DFT results

compound & space group & case & method & remark & result & measured \\
\hline
In$_2$VF$_6$ & No. 12 & - & HSE06 & - & largest on-site spin moment 1.048 μB & - \\
H$_6$VO$_3$F$_3$ & No. 160 & - & HSE03 & - & largest on-site spin moment 1.873 μB; median of the optical transition energies 15.30 eV & - \\
Mn3NbZn8 & P3m1 & at 15 GPa & vdW-DF2 & doubtful: the result may owe much to the strain of another method's geometry & largest on-site spin moment 2.929 μB & - \\
Li$_2$MnCl$_4$ & No. 121 & ++− spin pattern & PBEsol & - & largest on-site spin moment 4.331 μB; energy relative to the solution from a ferromagnetic initial guess -0.906 meV per Mn atom & - \\
Ag2CoI4 & P-42m & spins parallel & TM & - & largest on-site spin moment 2.393 μB & - \\
defect chalcopyrite manganese selenogallate & - & +0.5% [001] uniaxial strain & LDA & - & largest on-site spin moment 4.241 μB & unstrained MnGa2Se4 (I-4): ordered moment = 4.8 μB (for Mn, neutron powder diffraction at 4.2 and 3 K) \\
ZnMnAsO & No. 129 & 90° spin spiral & LDA & - & largest on-site spin moment 3.269 μB; energy relative to the solution from a ferromagnetic initial guess -2.870 meV per Mn atom & - \\
copper(II) metavanadate & No. 2 & - & HSE06 & - & largest on-site spin moment 0.769 μB & ordered moment = 0.72 μB (for Cu, assuming one of two possible magnetic structures, extrapolated to 0 K, by neutron diffraction, on a powder) \\
K$_6$Fe$_2$O$_5$ & No. 8 & ε = +1.6% along [001], all other strain components zero & PBEsol & - & largest on-site spin moment 3.189 μB; strain energy 0.517 meV per atom; σ (uniaxial, tension positive) 0.701 GPa & - \\
NaAc$_2$FeO$_6$ & No. 225 & - & HISS & not the ground state & largest on-site spin moment 2.843 μB & - \\
NiTa2O6 & P42/mnm & - & rMGGAC & - & largest on-site spin moment 1.731 μB & ordered moment = 1.6 μB (for Ni, 1.5 K, neutron powder diffraction) \\
MnZnF4 & P21212 & - & r2SCAN & - & largest on-site spin moment 4.412 μB; relative energy E$_{rel}$ (reference: Pnc2 ordering) 1.675 meV per atom & - \\
AgSmSe2 & R-3m & on the lattice of NaSmSe2 & r2SCAN & - & largest on-site spin moment 5.139 μB & - \\
Rb$_2$MnI$_4$ & No. 139 & - & rSCAN & not the ground state & largest on-site spin moment 4.580 μB & - \\
Mg$_4$VO$_5$ & No. 87 & parallel spin configuration & WC+U & - & largest on-site spin moment 2.463 μB & - \\
layered LiCrO2 & R-3m & spins ferromagnetic & r2SCAN & - & largest on-site spin moment 2.865 μB & LiCrO2 (R-3m): ordered moment = 2.68 μB (for Cr, neutron diffraction) \\
manganese(III) iodide & No. 193 & parallel spin configuration & rev-vdW-DF2+SOC & - & largest on-site spin moment 3.726 μB; max. abs. orbital moment on a single atom 0.099 μB & - \\
SrMnF$_6$ & No. 149 & - & vdW-DF-cx & - & largest on-site spin moment 2.654 μB & - \\
BaLaFe$_4$O$_7$ & No. 82 & - & r2SCAN & - & largest on-site spin moment 3.714 μB & - \\
RbKMoCl4Br2 & C2 & -2.4% uniaxial strain along [001] & HSE06 & - & largest on-site spin moment 1.524 μB & - \\
uranous-uranic oxide & No. 65 & relaxed from C222 & PBEsol & - & largest on-site spin moment 0.598 μB; ΔE relative to Cmmm 0.00 meV per atom & - \\
monoclinic MnC2N2S2 & C2/m, No. 12 & parallel (FM) spin order & rev-vdW-DF2 & - & largest on-site spin moment 4.286 μB & MnC2N2S2 (C2/m): ordered moment = 4.02 μB (for Mn, at 1.5 K, by neutron diffraction, on a powder) \\
Ca$_3$Fe$_2$O$_5$Br$_2$ & No. 139 & - & HSE06+D3(BJ) & - & largest on-site spin moment 4.224 μB & - \\
Zr$_2$Mn$_6$B & No. 225 & ++− spin pattern & WC & - & largest on-site spin moment 1.523 μB & - \\
nickel(II) metaborate & No. 15 & AFM ↑↓↑↓ & r2SCAN & - & largest on-site spin moment 1.695 μB; total energy relative to the ferromagnetically initialised calculation 0.474 meV per Ni atom & - \\
FeGaO$_4$ & No. 109 & ε$_{biax}$ = -0.8% in the (001) plane & r2SCAN & - & largest on-site spin moment 2.290 μB; strain energy 1.442 meV per atom; average of the two in-plane principal stresses (tension taken as positive) -3.076 GPa & - \\
Zr2VS2Se4 & P3m1 & - & HSE06+D3(BJ) & - & largest on-site spin moment 1.349 μB & - \\
RuGaCl6 & R-3 & - & HSE06 & - & largest on-site spin moment 0.804 μB & - \\
BiVF$_6$ & No. 148 & lattice fixed to that of BiCrF$_6$ & TASK & - & largest on-site spin moment 1.967 μB & - \\
Sc3CoPt2 & P4/mmm & -1.5% biaxial strain in the (001) plane & r²SCAN+SOC & doubtful & largest on-site spin moment 1.376 μB & - \\
Mn2O3 & R-3 & -3% biaxial strain in the (0001) plane & r2SCAN & - & largest on-site spin moment 4.680 μB & unstrained Mn2O3 (Pbca): ordered moment = 3.5 μB (for Mn, 2 K, neutron powder diffraction) \\
Co$_2$PdSiO$_4$ & No. 42 & ε$_{biax}$ = +1.5% in the (001) plane & PBEsol & - & largest on-site spin moment 2.267 μB; strain energy 1.799 meV per atom; average of the two in-plane principal stresses (tension taken as positive) 1.726 GPa & - \\